GGA-PBE run on C (Fd-3m), +1.6% uniaxial strain along [001] finished: volume = 5.8 Å³ per atom; vs measured: unstrained C (Fd-3m): volume 5.67 Å³/atom (313 K, diffraction)
GGA-PBE run on L12 ScAl3 (Pm-3m) finished: volume = 17.3 Å³ per atom
PET-OMAD-S (machine-learned potential) run on L10 ZnPt (#123) finished: volume = 13.9 Å³ per atom; vs measured: volume 14.40 Å³/atom (diffraction)
GGA-PBE run on GaIn2N3 (#119) finished: volume = 14.6 Å³ per atom